Computed values

- Ga₃AlP₂SbAs [P1, triclinic], pressure: 4 GPa: HSE06 theoretical band gap 1.1 eV
- Ba₂NiAg₃Si₂ [P3m1, trigonal], pressure: 4 GPa: HSEsol+SOC theoretical band gap 0.0 eV
- AuIn2 [Fm-3m]: OFR2 theoretical band gap 0.0 eV [observed: band gap 0 eV (a metal, no gap)]
- Cd3ZnS4 [R-3m], at 12 GPa: B1WC theoretical band gap 1.0 eV
- Zn₂GeVAs₄ [I4̄2m, tetragonal], at the lattice parameters of Zn₂GeSiAs₄: PBEsol theoretical band gap 0.0 eV
- WMoIr2Co4 [Amm2], -1% biaxial strain in the (001) plane: r²SCAN theoretical band gap 0.0 eV
- TaIr [P4/nmm, tetragonal]: HSE06 theoretical band gap 0.0 eV
- InGa₃P₄ [P3m1, trigonal], (101̄0)-plane biaxial strain: -2%: GLLB-SC theoretical band gap 1.4 eV
- kotulskite (PdTe) [P63/mmc]: HSEsol theoretical band gap 0.0 eV [observed: band gap 0 eV (NiAs type, a metal, no gap)]
- NbPt₃ [Pmmn, orthorhombic]: TPSS theoretical band gap 0.0 eV
- Hf₄CrN₄ [I4/m, tetragonal], at the lattice parameters of Hf₄TiN₄: HSE06 theoretical band gap 0.0 eV
- orpiment (arsenic trisulfide), -3.6% axial strain along [001] at fixed cross-section: revM11 theoretical band gap 7.5 eV [observed: unstrained As2S3 (monoclinic, P21/c): band gap 2.5 eV]
- Hf3STe5 [P3m1]: HSE06+D3(BJ) theoretical band gap 0.0 eV
- BaBe₂NiB₂O₆F₂ [P3̄, trigonal]: DD-r2SCANH theoretical band gap 8.5 eV
- LaZn4 [Cmcm], +3.6% shear strain between [001] and [100]: SCAN+rVV10 theoretical band gap 0.0 eV
- Pb₅S₂Se₂Te [C2/m, monoclinic]: GW (G₀W₀@HSE06) theoretical band gap 0.9 eV
- Na₂ZnSnSe₄ [I4̄2m, tetragonal], pressure: 2 GPa: GW (G₀W₀@r2SCAN) theoretical band gap 2.9 eV
- W₂SnS₅Te [Cm, monoclinic]: r2SCAN+rVV10 theoretical band gap 0.4 eV
- NaScS2 [R-3m]: QSGW theoretical band gap 3.8 eV
- CdIn₂GeP₄ [I4̄2m, tetragonal], at the lattice parameters of CdIn₂GeAs₄: HSE06 theoretical band gap 0.8 eV
- ZrAu8 [I4/mmm]: TM theoretical band gap 0.0 eV
- cobalt metaborate (CoB₂O₄) [C2/c, monoclinic], ↑↑↓↓: r²SCAN theoretical band gap 0.2 eV
- Pb₅Se₄Te [P3m1, trigonal]: GW (G₀W₀@r2SCAN) theoretical band gap 1.2 eV
- Fe3B [I-42m], -1.5% biaxial strain in the (001) plane: HISS theoretical band gap 0.0 eV
- NaSbTe2 [C2/c]: HSE06 theoretical band gap 0.7 eV [observed: NaSbTe2 (alloy, Fm-3m): band gap 0.47 eV]
- BaMn2PSb [I4mm], spins ferromagnetic: WC theoretical band gap 0.0 eV
- indium oxide (In₂O₃) [C2/m, monoclinic], (001)-plane biaxial strain: -1.5%: GW (G₀W₀@r2SCAN) theoretical band gap 1.8 eV [observed: unstrained In2O3 (cubic bixbyite, Ia-3): optical gap 3.75 eV]
- Y2Co4In3 [P-3m1]: AM05 theoretical band gap 0.0 eV
- NiPt₅Zn₄ [P4/mmm, tetragonal]: HSE06 theoretical band gap 0.0 eV
- fcc Rn: HSE06+D3 theoretical band gap 6.1 eV
- Ni₈PdAuSn₂ [P1̄, triclinic], pressure: 7.5 GPa: r²SCAN theoretical band gap 0.0 eV
- AsNS₂F₆ [C2/m, monoclinic], pressure: 2 GPa: N12-SX theoretical band gap 3.3 eV